NiFeN (P4/mmm) was studied in r2SCAN meta-GGA, where its maximum on-site magnetic moment equals 2.65 μ_B, its magnetization equals 1.15 T and its abs(P(E_F)) equals 24 %.
Within r2SCAN meta-GGA, La2NiRhO6 (P21/c) (remark: the magnetic order is undecided) is found to have a maximum on-site magnetic moment of 1.62 μ_B, a magnetization of 0.29 T, an abs(P(E_F)) of 100 % and a FM stabilisation energy against the most favourable competing order of 2 meV per magnetic atom.
Fe4PdP (P-3m1) was studied in r2SCAN meta-GGA, where its maximum on-site magnetic moment equals 2.98 μ_B, its magnetization equals 1.76 T, its abs(P(E_F)) equals 10 % and its FM stabilisation energy against the most favourable competing order equals 95 meV per magnetic atom.
Within r2SCAN meta-GGA, Li2Ba4Bi3 (I4/mmm) is found to have a maximum on-site magnetic moment of 0.07 μ_B, a magnetization of 0.01 T and an abs(P(E_F)) of 3 %.
Mn2(CO3)(SeO3) (R3) was studied in r2SCAN+U, where its maximum on-site magnetic moment equals 4.32 μ_B, its magnetization equals 0.00 T and its FM stabilisation energy against the most favourable competing order equals -16 meV per magnetic atom.
Within r2SCAN meta-GGA, Tl4Mg3Mn2S7 (P3m1) is found to have a maximum on-site magnetic moment of 3.91 μ_B, a magnetization of 0.00 T and a FM stabilisation energy against the most favourable competing order of -367 meV per magnetic atom.
Experimentally, Fe3O4 (Fd-3m) has an ordered moment of 3.82 μB (single crystal, for Fe, 298 K, A (tetrahedral) site, 1.2% Ti, room temperature uncertain). Experimentally, Fe3O4 (magnetite, Fd-3m) has a saturation magnetisation of 0.603 T (298 K). Fe3O4 (I41md) was studied in r2SCAN meta-GGA, where its maximum on-site magnetic moment equals 3.56 μ_B, its magnetization equals 0.64 T, its abs(P(E_F)) equals 100 % and its FM stabilisation energy against the most favourable competing order equals -244 meV per magnetic atom.
Experiment gives Mn2O3 (Pbca) an ordered moment of 3.3 μB (for Mn, 2 K, neutron powder diffraction). Within r2SCAN meta-GGA, Mn2O3 (C2/c) is found to have a maximum on-site magnetic moment of 3.17 μ_B, a magnetization of 0.00 T and a FM stabilisation energy against the most favourable competing order of -53.5 meV per magnetic atom.
Within r2SCAN meta-GGA, NaMn4As3 (P4/mmm) is found to have a maximum on-site magnetic moment of 3.93 μ_B, a magnetization of 0.00 T and a FM stabilisation energy against the most favourable competing order of -372 meV per magnetic atom.
Li2CoS2 (Cm) was studied in r2SCAN meta-GGA, where its maximum on-site magnetic moment equals 2.29 μ_B, its magnetization equals 0.00 T and its FM stabilisation energy against the most favourable competing order equals -96 meV per magnetic atom.
Eu2IrPt (Amm2) was studied in r2SCAN meta-GGA, where its maximum on-site magnetic moment equals 6.64 μ_B, its magnetization equals 1.60 T, its abs(P(E_F)) equals 91 % and its FM stabilisation energy against the most favourable competing order equals 22 meV per magnetic atom.
Within r2SCAN+U, La2NiScO6 (P21/c) is found to have a maximum on-site magnetic moment of 0.98 μ_B, a magnetization of 0.00 T and a FM stabilisation energy against the most favourable competing order of -3 meV per magnetic atom.
Li2CrN2 (P-3m1) was studied in r2SCAN meta-GGA, where its maximum on-site magnetic moment equals 2.03 μ_B, its magnetization equals 0.56 T, its abs(P(E_F)) equals 100 % and its FM stabilisation energy against the most favourable competing order equals 15 meV per magnetic atom.
Within r2SCAN+U, Rb6V11O28 (Pm) (remark: the magnetic order is undecided) is found to have a maximum on-site magnetic moment of 1.45 μ_B and a magnetization of 0.09 T.
NbI2 (I4/mmm) was studied in r2SCAN+rVV10, where its maximum on-site magnetic moment equals 0.81 μ_B, its magnetization equals 0.09 T, its abs(P(E_F)) equals 100 % and its FM stabilisation energy against the most favourable competing order equals 0.0 meV per magnetic atom.
As measured, NaMnO2 (C2/m) has an ordered moment of 2.92 μB (for Mn, neutron powder diffraction). NaMnO2 (I41/amd) was studied in r2SCAN+U, where its maximum on-site magnetic moment equals 3.35 μ_B, its magnetization equals 0.00 T and its FM stabilisation energy against the most favourable competing order equals -45 meV per magnetic atom.
RbCrH2O (R-3m) was studied in r2SCAN meta-GGA, where its maximum on-site magnetic moment equals 2.03 μ_B, its magnetization equals 0.00 T and its FM stabilisation energy against the most favourable competing order equals -354.1 meV per magnetic atom.
LiMnF5 (Pmmn) was studied in r2SCAN+rVV10, where its maximum on-site magnetic moment equals 2.36 μ_B, its magnetization equals 0.00 T and its FM stabilisation energy against the most favourable competing order equals -12 meV per magnetic atom.
UNpSe5 (P42mc) was studied in r2SCAN meta-GGA, where its maximum on-site magnetic moment equals 3.63 μ_B, its magnetization equals 0.41 T, its abs(P(E_F)) equals 68 % and its FM stabilisation energy against the most favourable competing order equals 5 meV per magnetic atom.
Experiment gives TbCrO4 (I41/a) an ordered moment of 8.97 μB (for Tb, 2 K, neutron powder diffraction). Within r2SCAN+U, TbCrO4 (P21/c) (remark: 4f moments left out; the magnetic order is undecided) is found to have a maximum on-site magnetic moment of 0.83 μ_B, a magnetization of 0.16 T and a FM stabilisation energy against the most favourable competing order of 0.0 meV per magnetic atom.
LaCu7O12 (Im-3) was studied in r2SCAN meta-GGA, where its maximum on-site magnetic moment equals 0.75 μ_B, its magnetization equals 0.00 T and its FM stabilisation energy against the most favourable competing order equals -95 meV per magnetic atom.
Within r2SCAN meta-GGA, Cs2RbNiO3 (Amm2) is found to have a maximum on-site magnetic moment of 1.67 μ_B, a magnetization of 0.00 T and a FM stabilisation energy against the most favourable competing order of -5 meV per magnetic atom.
NiFe5O6F2 (R-3m) was studied in r2SCAN meta-GGA, where its maximum on-site magnetic moment equals 3.54 μ_B, its magnetization equals 0.46 T, its abs(P(E_F)) equals 100 % and its FM stabilisation energy against the most favourable competing order equals -152 meV per magnetic atom.
CsAg2F5 (I41md) was studied in r2SCAN meta-GGA, where its maximum on-site magnetic moment equals 0.45 μ_B, its magnetization equals 0.00 T and its FM stabilisation energy against the most favourable competing order equals -55 meV per magnetic atom.